Q: What does MS2 give for cubic perovskite PbTiO3 (Pmmm initial structure)?
A: The volume is 12.2 Å³ per atom.
When PbTiO3 (P4mm) is measured, the volume is 12.67 Å³/atom (158 K, diffraction).